## RhSi (P21/c), (010) surface, 6.9 Å film
DFT-PBE results
DOS near E_F (about ±0.2 eV): 0.336 states/eV per atom

## trigonal Se (P3221)
HSE06@PBE results
calculated widest band gap in the vicinity of the Fermi level: 1.058 eV
calculated energy separation between the highest filled and lowest empty states: 1.058 eV
measured: band gap 1.8 eV (hexagonal selenium, quoted experimental value)